Ag8SnSe6 [Pmn21] by r2SCANh (remark: it relaxed far from the starting structure) → theoretical energy band gap 0.85 eV [experimental value: optical gap = 0.83 eV (β', 295 K, absorption edge)]
K2Si4O9 wadeite by B3LYP → formation enthalpy -2.81 eV/atom [experimental value: K2Si4O9 (phase not stated): formation enthalpy = -4315.8 kJ/mol (298 K)]
wurtzite InN [P63mc] by PBE+D3 → a-axis length 3.555 Å, cell length c 5.746 Å [experimental value: a = 3.533, c = 5.693 Å (300 K)]
β-K2SO4 by r2SCAN+D3 → average volume per atom 15.0 A^3/atom [experimental value: volume = 15.17 Å³/atom (50 K, diffraction)]
spinel MnFe2O4 by vdW-DF2 → average volume per atom 11.3 A^3/atom [experimental value: volume = 10.96 Å³/atom (diffraction)]
PrLuSe3 [Cmcm] by vdW-DF3-opt2 → formation enthalpy -1.90 eV/atom
Na2Zn3(SeO3)4 [C2/c] by revPBE → a-axis length 13.285 Å, b-axis length 6.901 Å, cell length c 15.125 Å, β angle 89.79 °
Ca2ZnSi2O7 [P-421m] by r2SCANh → average volume per atom 12.6 A^3/atom [experimental value: volume = 12.80 Å³/atom (diffraction)]